DFT results

| crystal | symmetry | method | volume [Å³ per atom] | observed |
|---|---|---|---|---|
| Bi2GeTe4 | R3m, rhombohedral | LDA | 30.7 | Bi2GeTe4 (R-3m): volume = 29.61 Å³/atom (diffraction) |
| AlGaNP | Pmn2_1, orthorhombic | PBEsol | 15.1 | - |
| O4SiZr | C2, monoclinic | r2SCAN+SOC | 16.3 | O4SiZr (I41/amd): volume = 10.93 Å³/atom (diffraction) |
| α-cristobalite O2Si | P4_12_12, tetragonal | LDA | 12.6 | volume = 14.35 Å³/atom (diffraction) |
| AsGaInP | Pmn2_1, orthorhombic | LDA | 23.4 | - |
| Co2FeMn | P4mm, tetragonal | SevenNet-0 (machine-learned potential) | 10.4 | - |
| AlGaN3Sc | P3m1, trigonal | r2SCAN | 12.1 | - |
| NiPdSi2 | P2_1, monoclinic | MACE-MPA-0 (machine-learned potential) | 12.7 | - |
| In3Ni2 | P-3m1, trigonal | MACE-MPA-0 (machine-learned potential) | 18.3 | volume = 17.65 Å³/atom (diffraction) |
| LaSn2Pb | P4/mmm | rev-vdW-DF2 | 29.8 | - |
| In3Al4PAs6 | Cm | MACE-MPA-0 (machine-learned potential) | 25.4 | - |
| Ag3Au5Zn8 | Pm-3m, cubic | MACE-MPA-0 (machine-learned potential) | 16.1 | - |
| GaPO4 | C2221 | LDA | 13.3 | volume = 13.89 Å³/atom (diffraction) |
| B2KO12Rb2Ta3 | Amm2, orthorhombic | SevenNet-l3i5+D3(BJ) (machine-learned potential) | 13.5 | - |
| ordered Sn0.25Si0.25Ge0.5 | I2_12_12_1, orthorhombic | GFN1-xTB (tight binding) | 25.4 | - |
| V2RuCoGe2 | Pmn21 | r2SCAN | 13.5 | - |
| GeSc2Se4 | I-4m2, tetragonal | PBE | 23.8 | - |
| In3AsSb2 | I-4m2 | PBEsol | 32.5 | - |
| NiAs-type AsMn | - | PET-OMat-S (machine-learned potential) | 15.8 | AsMn (Pnma): volume = 16.73 Å³/atom (diffraction) |
| thortveitite (O7Sc2Si2) | C2/m, monoclinic | PBE+U | 11.8 | volume = 11.47 Å³/atom (diffraction) |
| InNa | Pm-3m, cubic | PET-OMat-S (machine-learned potential) | 27.0 | InNa (Fd-3m): volume = 24.63 Å³/atom (diffraction) |
| BeCdP4Sn2 | I-4, tetragonal | RPBE | 23.6 | - |
| Ag4Bi2Ca | R-3m, rhombohedral | MACE-MPA-0 (machine-learned potential) | 23.8 | - |
| CeOPRu | P4/nmm, tetragonal | CHGNet 0.3.0 (machine-learned potential) | 16.0 | - |